crystal & symmetry & method & B$_{0}$ [GPa] & experiment \\
\hline
RuRh & Pmma & r2SCAN meta-GGA & 312 & - \\
NiAs-type niobium monosulfide & - & r2SCAN+rVV10 & 192 & - \\
HfNbC & Pmn21 & DFT (PBEsol) & 200 & - \\
TaPt$_{2}$ & Cmcm & r2SCAN meta-GGA & 265 & - \\
Sc$_{5}$Ti$_{3}$N$_{8}$ & R$\bar{3}$m & r2SCAN+rVV10 & 247 & - \\
Cu2MgSiTe4 & No. 82 & r2SCAN+rVV10 & 54 & - \\
K$_{5}$AgO$_{2}$Se & P4/mmm & r2SCAN+rVV10 & 28 & - \\
Ca2Cd2Te3Se & C2 & r2SCAN+rVV10 & 35 & - \\
TiWB$_{2}$ & Amm2 & r2SCAN meta-GGA & 295 & - \\
Cr$_{4}$Al$_{13}$Si$_{4}$ & F$\bar{4}$3m & r2SCAN meta-GGA & 121 & - \\
Mn$_{5}$PdS$_{8}$ & C2/m & r2SCAN meta-GGA & 76 & - \\
Ba$_{3}$ThRu$_{2}$O$_{9}$ & C2/c & r2SCAN meta-GGA & 127 & - \\
AuCd$_{2}$ & Fm$\bar{3}$m & r2SCAN meta-GGA & 72 & - \\
LaGaTe$_{2}$ & P2$_{1}$/m & r2SCAN+rVV10 & 51 & - \\
SbTeSe$_{4}$ & P$\bar{1}$ & r2SCAN+rVV10 & 19 & - \\
Nb$_{3}$AlC & Cmcm & DFT (PBEsol) & 198 & - \\
Sc2Ni21B6 & Fm-3m & r2SCAN meta-GGA & 230 & - \\
CoTcSb$_{2}$O$_{6}$ & C2/c & r2SCAN+U & 81 & - \\
Sc3VO & P4/mmm & r2SCAN meta-GGA & 97 & - \\
Sn$_{11}$ReO$_{24}$ & Pmmm & r2SCAN meta-GGA & 211 & - \\
Pb$_{15}$Zr$_{16}$MoO$_{48}$ & P1 & r2SCAN meta-GGA & 102 & - \\
Zn2SnO4 & Pnma & r2SCAN meta-GGA & 41 & Zn2SnO4 (inverse cubic spinel, Fd-3m): bulk modulus 150 GPa (300 K, high-pressure synchrotron powder XRD) \\
Zn2SiTe4 & I-42m & r2SCAN meta-GGA & 33 & - \\
NaAg2CuTe2 & R3m & r2SCAN meta-GGA & 35 & - \\